Calculated properties

CS2 (P42/mnm), at 2 GPa
functional: HSE06+D3
volume: 23.4 Å³ per atom

YUBi2 (P4/mmm)
functional: PBEsol
volume: 30.3 Å³ per atom

2H-InAs
functional: r²SCAN+D4
volume: 28.2 Å³ per atom
measured: InAs (F-43m): volume 27.79 Å³/atom (diffraction)

orthorhombic Ba-Ag-Au-In compound Ba2AgAuIn (Imm2)
functional: PBEsol
volume: 29.7 Å³ per atom

InBiNb2O8 (I-4)
functional: GAM
volume: 13.2 Å³ per atom

orthorhombic chromium carbide Cr3C2 (Cmcm), -1.2% uniaxial strain along [010]
functional: HSE12
volume: 8.4 Å³ per atom
measured: unstrained Cr3C2 (Pnma): volume 8.98 Å³/atom (diffraction)

monoclinic calcium molybdenum oxide Ca2MoO5 (C2), -2.25% biaxial strain in the (001) plane
functional: HSE06
volume: 14.7 Å³ per atom

CaAgTe2 (P4/mmm)
functional: vdW-DF-cx
volume: 28.3 Å³ per atom

monoclinic potassium selenide KSe3 (C2)
functional: mBEEF
volume: 37.2 Å³ per atom

rhombohedral CB4Cl6O (R3m)
functional: r²SCAN+D3(BJ)
volume: 21.3 Å³ per atom
measured: volume 22.69 Å³/atom (292 K, diffraction)

wolframite-type NiMoO4 (P2/c), +0.8% uniaxial strain along [010]
functional: SevenNet-0 (machine-learned potential)
volume: 11.2 Å³ per atom

orthorhombic WSnO4
functional: r2SCAN
volume: 13.8 Å³ per atom
measured: volume 13.65 Å³/atom (diffraction)